First-principles data

intermetallic Y9Ru2Cu4 [P-1] by r²SCAN -> ΔHf -0.24 eV/atom
calcium gallium nitride CaGa2N2 [P63/mmc] by r²SCAN -> ΔHf -0.77 eV/atom
lead vanadium oxide Pb3V4O13 [P3] by r²SCAN -> ΔHf -2.20 eV/atom
actinium aluminum oxide Ac3AlO6 [Cmc21] by r²SCAN -> ΔHf -3.57 eV/atom
SbSeI [Pmn21] by optB86b-vdW -> ΔHf -0.21 eV/atom; vs experiment: SbSeI (Pnma): formation enthalpy = -22.3 kcal/mol (vapour pressure measurement)
ilmenite-type KSbO3 by r²SCAN -> ΔHf -1.78 eV/atom
parkerite-type Bi2Pd3Se2 by r2SCAN+rVV10 -> ΔHf -0.38 eV/atom
cesium tantalum telluride CsTaTe3 [P63/mmc] by r²SCAN -> ΔHf -0.75 eV/atom
CuLiSb2S4 [P21/m] by r2SCAN+rVV10 -> ΔHf -0.55 eV/atom
K2TeS2 [Cmc21] by r2SCAN+rVV10 -> ΔHf -0.98 eV/atom
rubidium hydride RbH [P63/mmc] by r²SCAN -> ΔHf -0.21 eV/atom; vs experiment: RbH (Fm-3m): formation enthalpy = -52.3 kJ/mol (powder, tabulated standard enthalpy of formation)
ThIrPd2 [P4/mmm] by r²SCAN -> ΔHf -0.82 eV/atom